- MnMoO4 in I-4, #82: r2SCAN+U+rVV10 (remark: without LO-TO splitting) maximum zone-center phonon frequency (no LO-TO splitting) 970 cm⁻¹ [measured: MnMoO4 (C2/m): highest zone-centre phonon 944 cm⁻¹ (powder, Raman spectroscopy)]
- In2PaBr6 in P21/c, #14: r2SCAN+rVV10 (remark: without LO-TO splitting) maximum zone-center phonon frequency (no LO-TO splitting) 191 cm⁻¹
- Li4(O2)9 in P21/c, #14: DFT-r2SCAN (remark: without LO-TO splitting) maximum zone-center phonon frequency (no LO-TO splitting) 1566 cm⁻¹
- HgC10N2H8Br2 in Cmmm, #65: r2SCAN+rVV10 (remark: has imaginary modes; without LO-TO splitting) maximum zone-center phonon frequency (no LO-TO splitting) 3202 cm⁻¹
- MnGe(SO4)3 in R3c: r2SCAN+U (remark: without LO-TO splitting) maximum zone-center phonon frequency (no LO-TO splitting) 1354 cm⁻¹
- ZnBeSe2 in P3m1: DFT-r2SCAN (remark: without LO-TO splitting) maximum zone-center phonon frequency (no LO-TO splitting) 504 cm⁻¹
- wurtzite-stannite Ag2HgSnSe4: r2SCAN+rVV10 (remark: without LO-TO splitting) maximum zone-center phonon frequency (no LO-TO splitting) 236 cm⁻¹
- Ni6O7 in P-1, #2: r2SCAN+U (remark: without LO-TO splitting) maximum zone-center phonon frequency (no LO-TO splitting) 577 cm⁻¹